DFT results

Calculations on monoclinic In5S5Cl in P21/m, #11 ((001) in-plane biaxial strain of +2.25%) with GGA-PBE yield a longest S–neighbour distance in the first coordination sphere of 2.756 angstrom and an out-of-plane strain ε⊥ for the (001) orientation of -2.603 %.

With SevenNet-0 (machine-learned potential), we obtain for Na2Ba3Sr3 in R3m an incompressibility of 19 GPa.

With MACE-MPA-0 (machine-learned potential), we obtain for orthorhombic Fe2CoPtNi4 in Pmm2, #25 (under uniaxial strain of +3% in the [010] direction) a strain energy per atom of 6.491 meV atom⁻¹ and a stress along the uniaxial loading direction (positive for tension) of 5.917 GPa.

With PBEsol+D3(BJ), we obtain for a two-dimensional structure of Al2TeSe a calculated Eg^dir of 1.906 eV.

With r²SCAN+rVV10, we obtain for monoclinic AlB2N3 in C2/m, #12 (at 0.5 GPa) a longest N–neighbour distance in the first coordination sphere of 1.509 angstrom and a volume strain εV of -1.366 %.

When Cu (Fm-3m) is measured, the bulk modulus is 140 GPa (293 K, soft). Calculations on Cu in Fm-3m with RPBE yield an incompressibility of 121 GPa.

With revPBE, we obtain for tetragonal AgLi3H8N4 in I-4, #82 (remark: doubtful) a hole effective mass (harmonic mean over directions) of 2.597 m0.

Calculations on hexagonal niobium nitride (NbN) in P63mc, #186 with GGA-PBEsol yield a DOS within ~0.2 eV of EF of 0.291 states/eV per atom and a mean Fermi velocity ⟨vF⟩ of 3.295 10⁵ m/s.

As measured, MoSeS (P3m1) has an optical gap of 1.78 eV (film, 1 layer, 0 K, photoluminescence of the neutral exciton). With GW (G₀W₀@LDA), we obtain for trigonal molybdenum sulfide selenide (MoSeS) in P-3m1, #164 ((0001) in-plane biaxial strain of +2.4%) (remark: doubtful: the step to a band edge, which was taken from another method's bands, may not hold here) a calculated bandgap energy of 1.1 eV.

Calculations on orthorhombic RuPdGe2 in Pmn21, #31 with GGA-PBE yield an average volume per atom of 16 Å³/atom.

Calculations on monoclinic IrCoGeSi in P21, #4 (under uniaxial strain of -2% in the [001] direction) with r2SCAN meta-GGA yield a longest Si–neighbour distance in the first coordination sphere of 3.027 angstrom and an average strain perpendicular to the loading direction of 0.670 %.

Calculations on orthorhombic Cu2HgSiTe4 in Ama2, #40 with GGA-PBEsol yield a calculated bandgap energy of 0.0 eV.

With HSE06@PBE, we obtain for cubic In6PtGe2O9 in Fm-3m, #225 ((001) in-plane biaxial strain of +1.5%) a calculated bandgap energy of 2.2 eV.

Calculations on tetragonal La2NiTiO6 in P4/mmm, #123 with CHGNet 0.3.0 (machine-learned potential) yield a lowest zone-center optical phonon frequency (negative if imaginary) of -27.42 cm⁻¹.

Calculations on trigonal InAlN2 in P3m1, #156 with MACE-MPA-0 (machine-learned potential) yield a C44 of 51.70 GPa, a Hill-averaged Poisson ratio of 0.308, an empirical Vickers hardness estimate of 9.709 GPa, a longitudinal sound velocity vl (polycrystalline) of 6.599 km s⁻¹, a shear sound speed (polycrystalline) of 3.475 km s⁻¹ and a ΘD (elastic) of 489.0 K.

Calculations on cubic TaAl in Pm-3m, #221 with GGA-PBE yield a DOS within ~0.2 eV of EF of 0.952 states/eV per atom, a mean Fermi velocity ⟨vF⟩ of 4.432 10⁵ m/s and a total energy with respect to the CuPt structure type of 156.6 meV atom⁻¹.